Crystal  Symmetry  System  lab value  Method  Remark  Highest Γ-point phonon frequency [cm^-1]
rhombohedral IrRbSe<sub>2</sub>  R-3m  on the lattice of KIrSe2  -  r2SCAN meta-GGA  without LO-TO splitting  224
rhombohedral AsGa<sub>2</sub>Te  R-3m  -  -  r2SCAN meta-GGA  without LO-TO splitting  179
cubic Mo<sub>2</sub>TaZr  Fm-3m  -  -  MACE-MPA-0 (machine-learned potential)  without LO-TO splitting  185
monoclinic AlCsS<sub>2</sub>  C2/c  +0.8% uniaxial strain along [010]  -  r2SCAN meta-GGA  without LO-TO splitting  525
orthorhombic O<sub>4</sub>Ra<sub>3</sub>Sr  Cmmm  -  -  DFT (PBEsol)  without LO-TO splitting  400
tetragonal Al<sub>4</sub>Ni<sub>5</sub>Sc  P4/mmm  -  -  DFT (PBEsol)  without LO-TO splitting  369
monoclinic CdHgMgTe<sub>4</sub>Zn  Cm  -  -  DFT (PBEsol)  without LO-TO splitting  256
monoclinic InNbO<sub>4</sub>  P2/c  +1.5% shear strain between [100] and [010]  unstrained InNbO4 (P2/c): highest zone-centre phonon = 817 cm⁻¹ (powder, Raman spectroscopy)  DFT (PBEsol)  without LO-TO splitting  789
tetragonal Mg<sub>2</sub>ScSn  P4/mmm  +2.4% biaxial strain in the (001) plane, other dimensions held  -  DFT (PBEsol)  without LO-TO splitting  256
tetragonal AsIn<sub>4</sub>P<sub>2</sub>Sb  I-42m  -  -  r2SCAN meta-GGA  without LO-TO splitting  303
CeNI  P4/nmm  -  -  r2SCAN+D3(BJ)  without LO-TO splitting  545
tetragonal Fe<sub>2</sub>GdSi<sub>2</sub>  I4/mmm  -  -  SevenNet-l3i5 (machine-learned potential)  without LO-TO splitting  396
orthorhombic InLaN<sub>3</sub>Sc  Imm2  -  -  r2SCAN meta-GGA  without LO-TO splitting  505
monoclinic Ag<sub>2</sub>B<sub>2</sub>SeTe<sub>3</sub>  C2  -  -  DFT (PBEsol)  without LO-TO splitting  556
AgGaSn  Fmmm  -  -  DFT (PBEsol)  without LO-TO splitting  187
trigonal KRhSe<sub>2</sub>  P-3m1  on the lattice of KRhS2  -  DFT (PBEsol)  without LO-TO splitting  280
monoclinic CaSe<sub>8</sub>Sr<sub>3</sub>  P2  +0.8% uniaxial strain along [001]  -  r2SCAN meta-GGA  without LO-TO splitting  249
cubic Rh<sub>3</sub>Ti  Pm-3m  +1.5% uniaxial strain along [001]  -  PET-OMAD-S (machine-learned potential)  without LO-TO splitting  221
tetragonal Au<sub>2</sub>RhY  P4/mmm  -  -  HSE06 hybrid DFT  without LO-TO splitting  187
rhombohedral As<sub>2</sub>CaS<sub>4</sub>  R-3m  -  -  SevenNet-l3i5+D3(BJ) (machine-learned potential)  without LO-TO splitting  336
Mg2Sr  Fd-3m  -  -  r2SCAN meta-GGA  without LO-TO splitting  243
TeSe3O  P1  +1% biaxial strain in the (010) plane  -  MACE-MPA-0 (machine-learned potential)  without LO-TO splitting  529
orthorhombic SeSr<sub>4</sub>Te<sub>3</sub>  Cmmm  -  -  HSE06 hybrid DFT  without LO-TO splitting  158
rhombohedral IrNi<sub>3</sub>Ta<sub>2</sub>  R-3m  on the lattice of Ta2CoNi3  -  DFT (PBEsol)  without LO-TO splitting  443